ordered Cd0.6Zn0.4Se0.2S0.6Te0.2 (space group #8) by SevenNet-l3i5 (machine-learned potential) -> volume 26.0 A^3/atom
Co2AlGa2 (space group P-3m1) by rSCAN -> volume 13.4 A^3/atom
Mn2Sb (space group P4/nmm) by MS-B86bl (remark: not the ground state; doubtful) -> volume 17.7 A^3/atom; vs lab value: volume = 18.17 Å³/atom (diffraction)
ordered Na0.5Li0.5TaS2 (space group #164) by PET-OMAD-S (machine-learned potential) -> volume 16.3 A^3/atom
NbVMn2 (space group Cmmm) by DFT (r2SCAN) -> volume 12.9 A^3/atom
Cu2CrS4 (space group #111), -2% biaxial strain parallel to (001) by DFT (LDA) -> volume 18.0 A^3/atom
LaNi3Cu2 (space group #191) by hybrid DFT (HSE06) -> volume 14.7 A^3/atom
InSbS3 (space group #36), +1.2% uniaxial deformation along [010] by HSE06+D3(BJ) -> volume 22.8 A^3/atom
2H-gallium(III) arsenide by GFN1-xTB (tight binding) -> volume 24.1 A^3/atom; vs lab value: GaAs (F-43m): volume = 22.59 Å³/atom (diffraction)
TaGe2 (tantalum digermanide) (space group #70) by DFT (r2SCAN) -> volume 16.2 A^3/atom; vs lab value: TaGe2 (P6222): volume = 15.79 Å³/atom (diffraction)
PbSnO3 (lead metastannate) (space group #148) by MS0 -> volume 17.1 A^3/atom; vs lab value: PbSnO3 (Fd-3m): volume = 15.39 Å³/atom (diffraction)
AlBNP (space group #25), -1% biaxial strain parallel to (010) by DFT (r2SCAN) -> volume 11.0 A^3/atom
AgAl (space group Pmma) by DFT (PBEsol) -> volume 16.1 A^3/atom; vs lab value: AgAl (R-3m): volume = 17.18 Å³/atom (diffraction)
CuNiSn4 (space group #166) by DFT (PBEsol) -> volume 20.7 A^3/atom
ordered MgGe0.5Si0.5P2 (space group #82) by r2SCAN+D3(BJ)-ATM -> volume 21.2 A^3/atom
LaMg6Al2 (space group #123) by OFR2 -> volume 22.9 A^3/atom